When cubic Mg2Ge (external pressure of 1.5 GPa) is calculated with PBEsol, the bulk modulus is 59 GPa. Experimentally, Mg2Ge (Fm-3m) at ambient pressure has a bulk modulus of 54.6 GPa (single crystal, from measured single-crystal elastic constants).
When SnPdMgAg [F-43m] is calculated with LDA, the bulk modulus is 113 GPa.
We ran PBEsol on AlGaP2 [P3m1] ((0001) plane strained biaxially by +2%) and found that its bulk modulus is 75 GPa.
When B2AsSb [R3m] (+3% uniaxial strain along [0001]) is calculated with PBEsol, the bulk modulus is 107 GPa.
We ran PBEsol on TiAl3-type InPd3 [I4/mmm] and found that its bulk modulus is 173 GPa.
When antifluorite Li2S [Fm-3m] (external pressure of 15 GPa) is calculated with PBEsol, the bulk modulus is 95 GPa. In the lab, Li2S (Fm-3m) at ambient pressure shows a bulk modulus of 41 GPa.
We ran PET-OMAD-S (machine-learned potential) on Ca3SrTe4 [Pm-3m] and found that its bulk modulus is 33 GPa.
When cubic Ti3Sb is calculated with PBEsol, the bulk modulus is 130 GPa.
We ran PBEsol on GaB2N2P [I-4m2] ((001) plane strained biaxially by +2.4%) and found that its bulk modulus is 189 GPa.
When B2 ScRu [Pm-3m] is calculated with AM05, the bulk modulus is 155 GPa.
When InTe-II (external pressure of 6 GPa) is calculated with PET-OMAD-S (machine-learned potential), the bulk modulus is 78 GPa. As measured, InTe (6-coordinate, Fm-3m) at ambient pressure has a bulk modulus of 69.7 GPa.
We ran r²SCAN on VTaN [P3m1] and found that its bulk modulus is 267 GPa.
We ran PBEsol on Ga2PAs [P3m1] and found that its bulk modulus is 76 GPa.
We ran MACE-MPA-0 (machine-learned potential) on AlVN2 [P-4m2] and found that its bulk modulus is 155 GPa.
We ran PBEsol on RhSc [R-3m] and found that its bulk modulus is 154 GPa.
When Cr3Mo [Fm-3m] is calculated with PET-OMAD-S (machine-learned potential), the bulk modulus is 251 GPa.
We ran r²SCAN on HfZr2CN2 [I4/mmm] and found that its bulk modulus is 258 GPa.
We ran PBEsol on Ga2PSb [P3m1] and found that its bulk modulus is 63 GPa.
When rock-salt CsH [Fm-3m] is calculated with LDA, the bulk modulus is 12 GPa. Experiment gives CsH (Fm-3m) a bulk modulus of 8 GPa (NaCl structure).
When B2 AlNi [Pm-3m] (external pressure of 7.5 GPa) is calculated with PBEsol, the bulk modulus is 206 GPa. In experiments on AlNi (Pm-3m) at ambient pressure, the bulk modulus is 166 GPa.
When Al2GaP2N [I-4m2] is calculated with PBEsol, the bulk modulus is 108 GPa.
We ran PET-OMAD-S (machine-learned potential) on LiMgPtSn [F-43m] and found that its bulk modulus is 91 GPa.
We ran r²SCAN on stumpflite (PtSb) and found that its bulk modulus is 138 GPa.
When PtLi [P-6m2] is calculated with PET-OMAD-S (machine-learned potential), the bulk modulus is 129 GPa.
When cristobalite-type BPO4 [I-4] ((100) plane strained biaxially by +3%) is calculated with PBEsol, the bulk modulus is 47 GPa. Experimentally, BPO4 (I-4) has a bulk modulus of 56 GPa (powder, high-pressure X-ray diffraction).
When Sr4Te3Se [Pm-3m] is calculated with PET-OMAD-S (machine-learned potential), the bulk modulus is 39 GPa.
When clausthalite (PbSe) is calculated with r²SCAN, the bulk modulus is 53 GPa. Experiment gives PbSe (Fm-3m) a bulk modulus of 54.1 GPa.
We ran PBEsol on TaHfC2 [P4/mmm] and found that its bulk modulus is 300 GPa.
When AlB2-type TiB2 [P6/mmm] is calculated with PBEsol, the bulk modulus is 265 GPa. In experiments on it, the bulk modulus is 240 GPa (hexagonal, from single-crystal elastic constants).